Pb8La4V5S22 (P-1) was studied in r2SCAN+rVV10, where its volumetric mass density equals 5.98 g/cm^3, its E_hull (compound itself excluded from the hull) equals 2 meV/atom and its cohesive energy per atom equals 4.78 eV per atom.
Cu2HgSnTe2S2 (C2) was studied in r2SCAN+rVV10, where its shear modulus μ equals 22 GPa and its Young's modulus equals 58 GPa.
Within r²SCAN, ordered W0.75Mo0.25C (Fmm2, #42) is found to have an incompressibility of 395 GPa.
Within r²SCAN, minium (Pb3O4) is found to have a formation energy per atom of -1.17 eV per atom. In experiments on it, the formation enthalpy is -718.6 kJ/mol (298 K, Kubaschewski thermochemical tables).
Within r²SCAN, a neutral oxygen vacancy in Ta3NbO4(AsO4)4 (P21, #4) (O-rich) is found to have a formation enthalpy of 2.10 eV.
AgAl2O4 (P21/m, #11) was studied in r²SCAN, where its volume equals 10.8 A^3/atom.
Within r²SCAN, Ta3AlSi5 (C2) is found to have a shear modulus μ of 144 GPa and a Young's modulus of 344 GPa.
Mg2NiH4 (C2/c) was studied in HSE, where its computed smallest direct band-gap energy Eg,dir equals 2.63 eV. Measurements on it find a band gap of 1.68 eV (low-temperature monoclinic, powder, resistivity and reflection).
The (170) surface of MgSe (Cmcm) was studied in r²SCAN, where its surface formation energy equals 0.42 J m-2.
The (110) surface of Ti5Re3Ru (I4mm, #107) was studied in PET-MAD, where its E_ads(CH4, molecular) (MLIP energies and geometries) equals -0.29 eV.
Within r²SCAN, the (111) surface of Ti4Re2O (Fd-3m, #227) is found to have a surface formation energy of 2.29 J m-2.
Within r²SCAN, CsK6Lu7Hf5O24 (C2/m, #12) is found to have a formation energy per atom of -3.25 eV per atom.
AgMgGaTe3 (Cm) was studied in r2SCAN+rVV10, where its formation energy per atom equals -0.51 eV per atom.
Within optB86b-vdW, IrS2 (P-3m1, #164) is found to have a volume of 17.2 A^3/atom. When IrS2 (Pnma) is measured, the volume is 16.54 Å³/atom (diffraction).
Pd5Pb (P-3m1) was studied in r²SCAN, where its volumetric mass density equals 12.63 g/cm^3, its E_hull (compound itself excluded from the hull) equals 12 meV/atom, its cohesive energy per atom equals 4.09 eV per atom and its DOS at EF equals 0.76 per eV per atom.
Within r²SCAN, the (1-11) surface of Li2SrBr4 (P-1) is found to have an IP of 7.54 eV.